Computed values

NbMo(110) slab (I4_1/amd, no. 141), 6.7 Å film / optB88-vdW (remark: doubtful: it includes the strain energy of another functional's geometry) / surface energy 2.70 J/m2
Bi2SeTe2 (R3m), sheet, 1 layer / PBE+D3(BJ) (remark: doubtful) / electron affinity 4.72 eV
In2SeS (P63mc), sheet, 1 layer / rVV10 (remark: doubtful) / ionization potential 6.41 eV
MoSiC2 (P3m1, no. 156), neutral vacant Si site (site 1 of 2), 32-atom cell, from the pure elements / PET-OMAD-S (machine-learned potential) / formation energy 5.88 eV
AgTaO3(11-20) slab (R-3c, no. 167), 8.2 Å film / GGA-PBEsol / electron affinity 4.06 eV
Ir3Ni2PtCu3 (P31m) / WC / computed band gap 0.00 eV
HfZrTi2O8 (Pmm2), neutral O vacancy (site 5 of 8), 24-atom cell, from the pure elements / r²SCAN / formation energy 6.61 eV
B1 LiF, neutral vacant F site, 32-atom cell, Li-rich / r²SCAN / formation energy 1.15 eV
VSnSe4 (P2/m, no. 10), two-dimensional (2D) nanosheet, 2 layers / PBE+D3(BJ) / magnetic moment 0.16 μB/atom
AgCuAl2 (P2/m, no. 10), Al-site Ge (next to 2 Ag, 6 Al and 4 Cu), under +2.4% of biaxial strain in the (001) plane (on the ordered crystal's own axes), 25% Ge / GGA-PBE / lattice constant a 4.741 Å / lattice constant b 2.969 Å / lattice constant c 4.899 Å / mean distance from the doped site to its 12 nearest neighbours 2.830 Å / change in volume per atom 1.428 %
HfZrTiN3 (Imm2, no. 44) / GGA-PBEsol / formation energy -1.93 eV/atom
YNbO4 (P2/c) / PW91 / computed band gap 3.37 eV [observed: YNbO4 (C2/c): band gap = 4.4 eV (transmittance)]